DFT results

With DFT (r2SCAN), we obtain for CaCu4Si3 [#123] a D(E) averaged from about 0.4 eV below to about 0.4 eV above E_F of 0.350 states/eV per atom. With EAM (force field), we obtain for Ti5Pd [#10] an isotropic shear modulus μ (Hill approximation) of 29.71 GPa, a Young's modulus (Voigt–Reuss–Hill average) of 82.63 GPa, a VRH Poisson's ratio of 0.391, a polycrystalline longitudinal sound velocity of 5.506 km s⁻¹, an aggregate shear-wave velocity V_S of 2.332 km s⁻¹ and a Debye temperature (elastic) of 302.3 K. With hybrid DFT (HSE06), we obtain for Ag3Zn3Ga2 [#12] a calculated band-gap energy of 0.00 eV. Calculations on the (110) surface of MgSc2Ir [P4/mmm] (8.8 Å film) with r2SCAN+SOC yield a surface formation energy of 1.16 J m⁻². With DFT (PBEsol), we obtain for a MgSc4PtCu2(10-10) slab [#166] (5.4 Å film) a surface formation energy of 1.45 J m⁻². With PET-MAD-S 1.6 (machine-learned potential), we obtain for a HfTa2Ge2(100) slab [#127] (6.9 Å film) a surface formation energy of 2.34 J m⁻². Calculations on a neutral Pd vacancy (site 1 of 3) in Sr2Pd4GeAs3 [P-4m2] (30-atom cell) with DFT (r2SCAN) yield a D(E) averaged from about 0.4 eV below to about 0.4 eV above E_F of 0.504 states/eV per atom. Calculations on the neutral Cu_i defect in HfZrCu2Sn4 [#99] (32-atom cell) with DFT (r2SCAN) yield a D(E) averaged from about 0.4 eV below to about 0.4 eV above E_F of 0.362 states/eV per atom. Calculations on Hf2ZrS3Se3 [#146] with r2SCAN+rVV10 yield a calculated widest band gap in the vicinity of the Fermi level of 0.962 eV and a calculated energy separation between the highest filled and lowest empty states of 0.962 eV. Calculations on the neutral Ag_Pd defect in PdAg [#187] (36-atom cell, Pd-rich) with DFT (PBEsol) yield a formation energy of 0.09 eV. Calculations on a thin film exposing the (001) face of Ba2CuP2O8 (about 13 Å thick, with S for the outermost O) with EV93 yield a total magnetic moment per atom of 0.08 μB/atom. Calculations on a HgAs2(11-20) slab [#164] (5.5 Å film) with DFT (PBEsol) yield a surface formation energy of 0.43 J m⁻². With EAM (force field), we obtain for ZrCoCu2 [#139] (remark: doubtful: it relaxed to a cell whose proportions differ from the given one's by over 8%) an isotropic shear modulus μ (Hill approximation) of 24.85 GPa, a Young's modulus (Voigt–Reuss–Hill average) of 70.20 GPa, an elastic tensor component C11 of 148.6 GPa, an elastic tensor component C12 of 146.1 GPa, an elastic tensor component C13 of 112.5 GPa and an elastic tensor component C33 of 164.4 GPa. Calculations on a Mn2Ga2Sn(10-10) slab [#164] (11.3 Å film) with SOGGA yield a D(E) averaged from about 0.2 eV below to about 0.2 eV above E_F of 0.740 states/eV per atom, a spin polarization near the Fermi level of -40.01 % and a largest atomic spin magnetic moment of 3.632 μ_B. With DFT (r2SCAN), we obtain for the (110) surface of RuNi8 [I4/mmm] (10.5 Å film) an electron work function of 4.76 eV. Calculations on the (100) surface of W2Pt4Ni3 [C2/m] (8.1 Å film) with hybrid DFT (HSE06) yield a calculated band-gap energy of 0.00 eV. Calculations on a BaSi2(001) slab [#212] (11.7 Å film) with hybrid DFT (HSE06) (remark: doubtful: the gap is so narrow that the bands may be crossed or inverted) yield a calculated minimum direct band gap of 0.431 eV. In experiments on BaSi2 (Pnma), the smallest direct gap is 1.39 eV (film, 500 nm, 295 K, direct absorption edge from photocurrent spectrum). Calculations on Pt2ZnGa2 [#127] with DFT (PBEsol) (remark: without LO-TO splitting) yield a highest-frequency Γ mode without LO–TO splitting of 239 cm⁻¹. With DFT (LDA), we obtain for Zr2SeS [#7] (remark: doubtful) a real refractive index (193 nm) of 2.314 and an extinction coefficient k at 193 nm of 2.441. Calculations on a HfTaAu(100) slab [#129] (8.6 Å film) with PET-OMAD-S (machine-learned potential) yield a surface formation energy of 2.20 J m⁻². With r2SCAN+rVV10, we obtain for B3PN2 [#63] a CBM effective mass of 0.61 m0. With r2SCAN+D3(BJ), we obtain for HfZrTiSe6 [#149] a ΔE_f of -1.47 eV/atom. Calculations on a Co3Al2B2(100) slab [#65] (7.3 Å film) with DFT (PBEsol) (remark: doubtful: the cell's symmetry or starting geometry may have kept it from a lower structure) yield a surface formation energy of 2.98 J m⁻². With hybrid DFT (HSE06), we obtain for In substituting for Si in Zr2Ti2GeSi [P4mm] (1 in 4) an energy of substitution of 2.34 eV.